* InAl3P4 (space group Cm), (010) surface, 9.8 Å film: PBEsol surface energy 0.81 J/m2
* BiNbO4 (space group I4_1/a), (001)-oriented surface, film thickness 8.4 Å: HSE06 surface energy 0.51 J/m2
* ordered Sn0.2Si0.8 (space group Cm), neutral native silicon interstitial (Si_i), simulation box of 30 atoms: HSE06 theoretical widest gap near the Fermi level 0.215 eV, theoretical gap between filled and empty levels 0.215 eV
* CoO6Sc2Sn (space group R3), neutral scandium antisite on the cobalt site (Sc_Co), simulation box of 40 atoms: r²SCAN mean outward shift of the defect site's first shell of neighbours -0.021 Å, largest shift of a host atom 0.079 Å
* CuF3Na (space group Pnma), (001)-oriented surface, film thickness 10.7 Å: r2SCAN+D4 largest spin moment on one atom 0.783 μB
* Ba2BiCaO6 (space group R-3), neutral oxygen-site vacancy (V_O), simulation box of 30 atoms: HSE06 density of states within about 0.4 eV of the Fermi level 0.563 states/eV per atom
* AgCuInY (space group F-43m), (110)-oriented surface, film thickness 9.5 Å: LDA (remark: doubtful: it includes the strain energy of another functional's geometry) surface energy 1.38 J/m2
* MoSSe9Ta4 (space group Cm), substitutional bismuth on the selenium site (Bi_Se) (site 9 of 9), 1 in every 27 substituted: optB86b-vdW (remark: doubtful: it includes the strain energy of another functional's geometry) substitution energy 2.01 eV
* GaSr3Zn3 (space group P-1), (001)-oriented surface, film thickness 14.6 Å: PBEsol theoretical band gap 0.00 eV
* AuBiNi (space group F-43m): LDA density of states within about 0.4 eV of the Fermi level 0.491 states/eV per atom
* Ge (space group P4_2/mnm): HSE06 theoretical smallest direct gap 1.535 eV
* PdPtSe4 (space group P2_1/c): rMS-RPBEl energy of formation -0.10 eV/atom
* In6Sc5Ti (space group Immm), (001)-oriented surface, film thickness 13.3 Å: r²SCAN surface energy 1.04 J/m2
* In2IrO6 (space group P4_2/mnm), (001)-oriented surface, film thickness 4.9 Å: r²SCAN work function 4.62 eV
* Gd2CuO4 (space group I4/mmm), (100) surface, 3.9 Å film: PBEsol work function 4.76 eV
* ordered Mg0.4Cd0.6S0.8Te0.2 (space group R3m): PET-OMat-S (machine-learned potential) lowest optical phonon at the zone centre (negative if imaginary) 27.44 cm⁻¹
* K2NbO6Ru (space group Fm-3m), neutral niobium-site vacancy (V_Nb), 40-atom cell, μ_i = μ_i(pure element): mBEEF (remark: doubtful: it includes the strain energy of another functional's geometry) defect formation energy 9.51 eV
* Gd2S3-type Y2O3 (space group Pnma), (001) surface, 6.4 Å film: HSE06 theoretical smallest direct gap 5.013 eV; vs experiment: bulk Y2O3 (cubic, Ia-3): band gap 5.6 eV
* MnB (space group Cmcm), Lu substituting for Mn, 25% Lu: BLYP density of states within about 0.4 eV of the Fermi level 0.653 states/eV per atom, spin polarisation near the Fermi level 13.07 %, net spin moment of the cell 5.106 μB, largest spin moment on one atom 2.116 μB
* TaSnSe2 (space group P63/mmc), (11-20) surface, 8.5 Å film: rev-vdW-DF2 work function 4.38 eV
* ordered MoS0.5Se1.25Te0.25 (space group Pm), substitutional vanadium on the molybdenum site (next to 2 S, 3 Se and 1 Te), 1 in every 16 substituted: r2SCAN+D3(BJ) substitution energy -0.02 eV
* ordered In0.25Ga0.625Al0.125P (space group P3m1), neutral phosphorus-site vacancy (V_P) (site 6 of 8), simulation box of 48 atoms: HSE06 (remark: doubtful) net spin moment of the cell 1 μB
* TiPt (space group Pnma), (010) surface, 8.9 Å film: EAM (force field) surface energy 1.68 J/m2
* Ag2Al7Ni6Rh (space group I-42m): MACE-MPA-0 (machine-learned potential) energy of formation -0.41 eV/atom
* Cs2TaBr6 (space group Fm-3m), neutral Cs vacancy, 36-atom cell: r²SCAN mean outward shift of the defect site's first shell of neighbours 0.012 Å, largest shift of a host atom 0.042 Å
* SeTeU (space group Pnma), (110)-oriented surface, film thickness 3.7 Å: PBEsol net moment 0.67 μB/atom
* BaCoH6Na (space group F-43m), substitutional calcium on the barium site (Ca_Ba), 1 in every 4 substituted: HSE06 theoretical widest gap near the Fermi level 4.382 eV, theoretical gap between filled and empty levels 4.382 eV
* Pd5Au6 (space group C2/m), Pt substituting for Pd (next to 6 Au and 6 Pd), 1 in 15: PBEsol density of states within about 0.4 eV of the Fermi level 0.795 states/eV per atom
* CrB-type BNb, substitutional gallium on the boron site (Ga_B), 1 in every 14 substituted: PBEsol density of states within about 0.4 eV of the Fermi level 0.249 states/eV per atom
* Au4Fe (space group I4/mmm), (101)-oriented surface, film thickness 8.4 Å: EAM (force field) surface energy 1.33 J/m2
* MoSn5 (space group I4/mcm): HSE06 (remark: doubtful: it includes the strain energy of another functional's geometry) energy of formation 0.06 eV/atom
* BFe (space group I4_1/amd): r²SCAN density of states within about 0.4 eV of the Fermi level 0.546 states/eV per atom, spin polarisation near the Fermi level -40.80 %, largest spin moment on one atom 1.671 μB; vs experiment: BFe (Pnma): ordered moment 1.1 μB (for Fe, 4 K, magnetisation)